Calculated properties

Q: What does r2SCAN+D3(BJ)-ATM give for intermetallic Ag2Cu5 (No. 166)?
A: The volume is 13.2 Å³/atom.

Task: estimate the MACE-MPA-0 (machine-learned potential) result for scandium gallium telluride (Sc5GaTe4) (No. 87).
Answer: volume 24.7 Å³/atom

Q: What does BLYP give for PbCd3SSe3 (No. 25)?
A: The volume is 32.6 Å³/atom.

Task: estimate the hybrid DFT (HSE06) result for BaMnP2O7 (No. 2).
Answer: volume 13.5 Å³/atom

Task: estimate the DFT-PBEsol result for LiIn2BiSeS (No. 44).
Answer: volume 28.0 Å³/atom

Q: What does DFT (r2SCAN) give for magnesium selenide (MgSe) (No. 217)?
A: The volume is 32.9 Å³/atom.

Q: What does r2SCAN+D3(BJ)-ATM give for intermetallic La3Au2 (No. 69)?
A: The volume is 28.0 Å³/atom.

Task: estimate the r2SCAN+D3(BJ) result for ZrMoS2Te2 (No. 8).
Answer: volume 23.6 Å³/atom

Task: estimate the DFT-PBEsol result for MgGa (Cmcm).
Answer: volume 19.8 Å³/atom
In the lab, MgGa (I41/a) shows a volume of 19.16 Å³/atom (diffraction).

Task: estimate the DFT (LDA) result for CdZnHg2STe3 (No. 38).
Answer: volume 29.7 Å³/atom

Q: What does MACE-MPA-0 (machine-learned potential) give for TaRuSi (P21/m)?
A: The volume is 14.8 Å³/atom.

Task: estimate the DFT-PBEsol result for barium strontium bismuth oxide (BaSrBi2O5) (No. 62).
Answer: volume 20.1 Å³/atom

Task: estimate the hybrid DFT (HSE06) result for RbNaO (P4/nmm).
Answer: volume 18.0 Å³/atom

Q: What does DFT-PBEsol give for Sr4Ca2SSe3Te2 (No. 12)?
A: The volume is 30.0 Å³/atom.

Task: estimate the DFT (r2SCAN) result for ZnHg3Te4 (P-43m).
Answer: volume 33.7 Å³/atom

Task: estimate the DFT (r2SCAN) result for cubic K2GeF6.
Answer: volume 15.1 Å³/atom
In the lab, K2GeF6 (P-3m1) shows a volume of 14.13 Å³/atom (diffraction).

Q: What does SevenNet-0 (machine-learned potential) give for Zr4TeSe3 (Pmm2)?
A: The volume is 21.4 Å³/atom.

Task: estimate the hybrid DFT (HSE06) result for YTlSeTe (No. 187).
Answer: volume 31.9 Å³/atom

Q: What does DFT-PBEsol give for BaPdGeSi2 (No. 107)?
A: The volume is 19.9 Å³/atom.

Q: What does PET-OMat-S+D3(BJ) (machine-learned potential) give for PbBrI (No. 189)?
A: The volume is 31.7 Å³/atom.

Task: estimate the DFT (r2SCAN) result for Ta4AuSiC2 (No. 187).
Answer: volume 14.3 Å³/atom

Q: What does hybrid DFT (HSE06) give for Li6Ac2As3P (No. 8)?
A: The volume is 20.0 Å³/atom.

Task: estimate the DFT (r2SCAN) result for lutetium tungsten oxide (LuWO4) (No. 13).
Answer: volume 11.8 Å³/atom

Task: estimate the DFT-PBEsol result for scandium silver telluride (ScAgTe2) (No. 160).
Answer: volume 28.1 Å³/atom